At the HSE level, MgLi2O2 in P-3m1 shows a calculated bandgap energy of 7.0 eV. As measured, CsF (Fm-3m) at ambient pressure has a volume of 27.11 Å³/atom (diffraction). According to GGA-PBEsol, rock-salt CsF in Fm-3m (at 2 GPa) has a cell volume per atom of 25 Å^3/atom. At the RPBE level, CuAl2 in P-3m1 (at the lattice parameters of NiAl2) shows a density of states within about 0.2 eV of the Fermi energy of 0.259 states/eV per atom. At the GGA-PBEsol level, ScAlN2 in R-3m (-0.8% biaxial strain in the (0001) plane) shows a lattice constant a of 3.005 angstrom, a unit-cell edge length c of 14.72 angstrom, a density ρ of 4.324 g/cm3, an average distance from each atom to its closest neighbor of 2.099 angstrom, a minimum distance from N to its nearest neighbors of 2.072 angstrom and a longest N bond length in the first coordination shell of 2.181 angstrom. At the GGA-PBEsol level, BeHgS2 in P3m1 shows an elastic stiffness coefficient c13 of 50.15 GPa, an elastic stiffness coefficient c33 of 182.9 GPa, an elastic stiffness coefficient c44 of 28.54 GPa, a Hill-averaged Poisson ratio of 0.316, a longitudinal wave velocity of the polycrystalline aggregate of 4.291 km s⁻¹ and a transverse elastic wave velocity in the polycrystal of 2.227 km s⁻¹. At the r²SCAN level, SrMgSi in P-6m2 (at the lattice parameters of SrAlSi) shows a density of states within about 0.2 eV of the Fermi energy of 0.343 states/eV per atom, an average vF of 3.230 10⁵ m/s, a directionally averaged bare plasma frequency of 1.976 eV, an in-plane Drude plasma frequency of 2.177 eV, a c-axis Drude plasma frequency of 1.494 eV and a direction-averaged ρλ of 46.99 10⁻¹⁶ Ω m². At the GGA-PBEsol level, ordered Mg0.5Cd0.5Ag in Fm-3m shows an elastic stiffness coefficient c44 of 58.84 GPa and a Hill-averaged Poisson ratio of 0.369. Experiment gives unstrained Ca2N (R-3m) a volume of 24.02 Å³/atom (298 K, diffraction). According to r²SCAN, Ca2N in R-3m (ε_biax = +1.5% in the (0001) plane) has a cell volume per atom of 25 Å^3/atom. According to DFT-LDA, SnSiO4 in I-4 (-3.6% uniaxial strain along [001]) (remark: doubtful) has a hole effective mass (harmonic mean over directions) of 4.307 m0. When CdGa2S4 (I-4) at ambient pressure is measured, the volume is 22.37 Å³/atom (diffraction). At the GGA-PBEsol level, defect chalcopyrite CdGa2S4 in I-4 (at 3 GPa) shows a cell volume per atom of 21 Å^3/atom. Measurements on unstrained KF (Fm-3m) find a band gap of 10.9 eV. According to PBEsol+D3, KF in Fm-3m (ε_biax = -1% in the (001) plane) has a calculated minimum direct band gap of 6.339 eV. At the GGA-PBE level, rock salt ScAs in Fm-3m shows a density of states within about 0.2 eV of the Fermi energy of 0.136 states/eV per atom. Experiment gives Al (Fm-3m) at ambient pressure a volume of 16.60 Å³/atom (diffraction). At the EAM (force field) level, alpha-Al (under 5 GPa) shows a cell volume per atom of 16 Å^3/atom. According to GW (G0W0 from PBE), Al2BAs3 in P3m1 (shear strain of +2.4% between the [1-100] and [0001] directions) has a calculated minimum direct band gap of 1.028 eV. According to TPSS, zinc-blende BP in F-43m (at 8 GPa) has a hole effective mass (harmonic mean over directions) of 0.288 m0. At the GGA-PBEsol level, LuCdGe in P6_3mc shows a density of states within about 0.2 eV of the Fermi energy of 0.340 states/eV per atom, a directionally averaged bare plasma frequency of 4.337 eV, an in-plane Drude plasma frequency of 4.194 eV, a c-axis Drude plasma frequency of 4.609 eV, a direction-averaged ρλ of 17.37 10⁻¹⁶ Ω m² and a basal-plane ρλ of 18.07 10⁻¹⁶ Ω m². At the GGA-PBEsol level, fluorite-type SrCl2 in Fm-3m (remark: without LO-TO splitting) shows a highest phonon wavenumber at q = 0 (without LO–TO splitting) of 181 cm^-1. Experimentally, unstrained LaAlO3 (R-3c) has a band gap of 5.6 eV (single crystal, optical measurement). At the PBE0@PBE level, rhombohedral LaAlO3 in R-3c (ε_biax = +1% in the (0001) plane) shows a calculated minimum direct band gap of 6.747 eV. At the DFT-LDA level, hexagonal HfB2 shows a density of states within about 0.2 eV of the Fermi energy of 0.097 states/eV per atom. At the GGA-PBEsol level, AuAl2 in Fm-3m (at the lattice parameters of AuIn2) shows an electron-phonon coupling strength λ of 0.704 and an electron mean free path λ (300 K) of 7.611 nm. In the lab, GaN (F-43m) shows a C11 of 285 GPa (4.7 K, picosecond acoustics). In the lab, GaN (F-43m) shows a Young's modulus of 293 GPa (film, Berkovich nanoindentation), a C12 of 149 GPa (film, 515 nm, 295 K, surface Brillouin scattering) and a C44 of 157.7 GPa (film, 515 nm, 295 K, surface Brillouin scattering). In the lab, GaN (hexagonal, P63mc) shows a hole mass of 0.8 m_e (300 K). In the lab, GaN (wurtzite, P63mc) shows a shear modulus of 121 GPa (single crystal, indentation). At the GGA-PBEsol level, beta-GaN shows a hole effective mass (harmonic mean over directions) of 0.353 m0, a shear modulus (VRH average) of 106.4 GPa, a Young's modulus (Voigt–Reuss–Hill average) of 268.5 GPa, an elastic stiffness coefficient c11 of 270.1 GPa, an elastic stiffness coefficient c12 of 146.8 GPa and an elastic stiffness coefficient c44 of 153.3 GPa. At the GGA-PBE level, HfTiC2 in P4/nmm shows a heat of formation of -0.9 eV/atom. According to GGA-PBEsol, MoTaW2 in P4/mmm has a cell volume per atom of 16 Å^3/atom. At the GGA-PBE level, WMo2 in I4/mmm shows an elastic stiffness coefficient c13 of 172.0 GPa, an elastic stiffness coefficient c33 of 475.8 GPa, an elastic stiffness coefficient c44 of 116.2 GPa, a Hill-averaged Poisson ratio of 0.296, a longitudinal wave velocity of the polycrystalline aggregate of 5.835 km s⁻¹ and a transverse elastic wave velocity in the polycrystal of 3.141 km s⁻¹. According to GGA-PBEsol, BaAlGeH in P3m1 (under 8 GPa) has a dilatation ΔV/V of -12.30 %. According to GGA-PBEsol, ordered LiBr0.25Cl0.75 in Pm-3m has a bulk modulus B0 of 33 GPa. When unstrained AlN (wurtzite, P63mc) is measured, the band gap is 6.1 eV (0 K). According to HSE, 2H-AlN (ε_biax = +2.4% in the (0001) plane) has a calculated minimum direct band gap of 4.971 eV. At the GGA-PBEsol level, YInN2 in P-4m2 shows a softest optical mode frequency at q = 0 (negative if unstable) of 131.8 cm^-1, a mean high-frequency relative permittivity of 7.270, an orientation-averaged phonon thermal conductivity at 300 K of 38.54 W/(m·K), a phonon thermal conductivity perpendicular to the c-axis at 300 K of 44.58 W/(m·K), a lattice thermal conductivity in the c direction at 300 K of 26.47 W/(m·K) and a Tr(κL)/3 at 300 K with zero isotopic mass variance of 38.65 W/(m·K). According to GGA-PBEsol, MoSi2 in P6_422 (at the lattice parameters of CrSi2) has a density of states within about 0.2 eV of the Fermi energy of 0.023 states/eV per atom. According to GGA-PBEsol, InMgBi in P4/nmm (remark: without LO-TO splitting) has a highest phonon wavenumber at q = 0 (without LO–TO splitting) of 206 cm^-1. According to GGA-PBE, ZnGeN2 in R-3m (ε_biax = -2.4% in the (0001) plane) has an elastic strain energy of 17.82 meV/atom and an average in-plane stress (tensile positive) of -12.46 GPa. According to DFT-LDA, B3 BeS (uniaxial strain ε = +0.5% along [110]) has an elastic strain energy of 0.190 meV/atom and a tension-positive uniaxial stress of 0.877 GPa.